| crystal | symmetry | case | expt. | functional | remark | result |
|---|---|---|---|---|---|---|
| CsRbK4Te2H2 | I4/mmm | -3% uniaxial strain along [110] | - | PBEsol | - | volume 31.7 Å3/atom |
| Co7Al | Fm-3m, No. 225 | -1.5% uniaxial strain parallel to [001] | - | PET-OMat-S (machine-learned potential) | without LO-TO splitting | top zone-centre optical mode 369 1/cm |
| RuCo2Ni2 | R-3m, No. 166 | - | - | HISS | - | magnetic moment per atom 1.45 μ_B/atom |
| GaO | Imm2, No. 44 | -1% uniaxial strain parallel to [010] | - | vdW-DF3-opt1 | - | elastic strain energy 0.664 meV/atom; uniaxial tensile stress (negative in compression) -0.909 GPa |
| Co2FeGa | P4/mmm, No. 123 | - | Co2FeGa (Fm-3m): volume 11.80 Å³/atom (diffraction) | PBEsol | - | volume 11.2 Å3/atom |
| Pd10ZnIn | C2/m | - | - | HISS | - | calculated bandgap 0.00 eV |
| ZrSn2Se6 | C2/m | - | - | LDA | - | near-Fermi-level density of states (DOS, window half-width ≈ 0.2 eV) 0.154 states/eV per atom |
| CaPdGa2Ge | I4mm, No. 107 | - | - | PBEsol | - | electrical resistivity at 300 K 17.7 μΩ-cm |